First-principles data

[r²SCAN] zinc hydroxide (Pmn2_1): atomic volume = 8.7 Å^3/atom [measured: Zn(OH)2 (P212121): volume 10.66 Å³/atom (120 K, diffraction)]
[r²SCAN] iron nickel phosphide (FeNiP) (P4/nmm): ρ_calc = 7.08 g/cm3, energy above the convex hull of competing phases = 31 meV/atom, E_coh = 4.64 eV/atom, electronic DOS g(EF) = 0.29 per eV per atom
[r²SCAN] lithium vanadium chromium hydride (LiV2CrH6) (C2/m), no spin: ρ_calc = 4.10 g/cm3, E_coh = 2.94 eV/atom, electronic DOS g(EF) = 0.507 per eV per atom
[r²SCAN] lithium thallium palladium fluoride (LiTlPdF6) (P312): atomic volume = 12.9 Å^3/atom
[r²SCAN] copper manganese selenide (Cu2MnSe4) (I-42d): net magnetization = 0.00 μB/atom
[r²SCAN] K4NiGe4 (I-4): atomic volume = 34.2 Å^3/atom
[r²SCAN] Tl3Mo3SbSe3 (P6_3/m): ρ_calc = 7.79 g/cm3, energy above the convex hull of competing phases = 50 meV/atom, E_coh = 3.69 eV/atom
[r²SCAN] EuYbPCl (R-3m): G-modulus = 29.6 GPa, Young's modulus = 70 GPa
[r²SCAN+U] MnAu2O4 (I41/a): formation energy per atom = -0.81 eV/atom
[PBE] nickel tantalum telluride (NiTaTe) (P2_1/m): formation energy per atom = -0.26 eV/atom
[r²SCAN] CrZnAl2 (I4/mmm): formation energy per atom = -0.10 eV/atom
[HSEsol] KLiGeF6 (P-31c): atomic volume = 14.2 Å^3/atom
[r²SCAN] NiFeO2(OH)2 (Fdd2): net magnetization = 0.25 μB/atom
[r²SCAN+U] calcium chromium fluoride (CaCrF6) (R-3): atomic volume = 14.3 Å^3/atom [measured: volume 14.54 Å³/atom (diffraction)]
[PBE] boron carbide (Cm): ρ_calc = 2.53 g/cm3, energy above the convex hull of competing phases = -35 meV/atom, E_coh = 6.67 eV/atom [measured: B4C (R-3m): density 2.52 g/cm³ (pore-free), cohesive energy 3020 kJ/mol]
[r²SCAN] Th3O4TeSe (I4mm): net magnetization = 0.00 μB/atom
[r²SCAN+D4] C4H2O2SCl2 (C2/c): ρ_calc = 1.86 g/cm3, energy above the convex hull of competing phases = 406 meV/atom
[r²SCAN] URhPdGaGe (P4/nmm): ρ_calc = 10.82 g/cm3, energy above the convex hull of competing phases = 47 meV/atom, E_coh = 5.00 eV/atom, electronic DOS g(EF) = 0.69 per eV per atom
[r²SCANh] GaAl2P3 (P-4m2): atomic volume = 20.4 Å^3/atom
[a learned potential, on a structure that the potential relaxed and DFT didn't] BeBS2 (I-42m): MLIP-relaxed volume (no DFT relaxation) = 16.60 Å^3/atom, MLFF formation energy E_form of the MLFF-optimised structure without DFT re-optimisation = -0.668 eV/atom, MLIP energy above competing phases (MLIP-relaxed structure, no DFT relaxation) = 257 meV/atom
[r²SCAN+rVV10] CONBr (Cmc21): ρ_calc = 2.85 g/cm3, energy above the convex hull of competing phases = 464 meV/atom, E_coh = 4.28 eV/atom
[r²SCAN] nickel thorium selenide (NiThSe) (P6_3/mmc): atomic volume = 19.4 Å^3/atom
[r²SCAN+rVV10] vanadium(III) bromide (P-31m): maximum atomic magnetic moment μ_max = 1.82 μ_B, μ0M = 0.00 T
[r²SCAN] magnesium iridium gallium phosphide (Mg4Ir4GaP) (C2): atomic volume = 17.3 Å^3/atom
[HSE06] Li4Mg3GeAs2 (P3m1): calculated Eg (direct) = 1.35 eV
[r²SCAN] yttrium zirconium silicide (Y3Zr7Si8) (P1): net magnetization = 0.00 μB/atom
[r²SCAN+rVV10] K2FeSiO4 (I-4) (remark: the magnetic order is undecided): net magnetization = 0.50 μB/atom
[r²SCAN+rVV10] mercury rhenium oxide (Hg3Re2O8) (C2/m), no spin: ρ_calc = 7.52 g/cm3, E_coh = 4.41 eV/atom
[r²SCAN+rVV10] magnesium platinum telluride (MgPtTe) (F-43m): ρ_calc = 9.08 g/cm3, energy above the convex hull of competing phases = 77 meV/atom, E_coh = 4.19 eV/atom, electronic DOS g(EF) = 0.13 per eV per atom
[r²SCAN+rVV10] Cs2Sn2Se5 (I-42m): formation energy per atom = -0.83 eV/atom
[r²SCAN] Li3GaAs2 (I-42d): atomic volume = 17.9 Å^3/atom
[r²SCAN] CsRb2InF6 (C2/c): formation energy per atom = -2.96 eV/atom